Compound  Space group  Theory  Remark  Formation energy [eV/atom]  experimental value
RbTlAg2Te2  P-3m1  DFT (r2SCAN)  -  -0.52  -
LaZnAl2Si  I4mm  DFT (PBEsol)  -  -0.47  -
Sn4N2TeSe  P-6m2  DFT (LDA)  -  0.21  -
TaAu3  Pmmn  OFR2  -  -0.04  -
Nb2SN  P63/mmc  PET-OMat-S (machine-learned potential)  -  -0.89  -
Ir3AlCu2  P4mm  BEEF-vdW  -  -0.18  -
Ba4Au2SbP  P2/m  DFT (r2SCAN)  -  -1.02  -
CdSnSi2O6  R-3  hybrid DFT (HSE06)  doubtful: it includes the strain energy of another functional's geometry  -2.06  -
Cu3AsSe4  P-43m  r2SCAN+D3(BJ)  doubtful: it includes the strain energy of another functional's geometry  -0.16  Cu3AsSe4 (I-42m): formation enthalpy = -146.3 kJ/mol (powder, 298 K, EMF)
AlGaSSe2  Pmm2  PET-OMat-S (machine-learned potential)  -  -0.75  -
Zr2Hf2Ge3  C2/m  DFT (PBEsol)  -  -0.47  -
Sc6CoSe2  P-62m  mBEEF  -  -0.78  -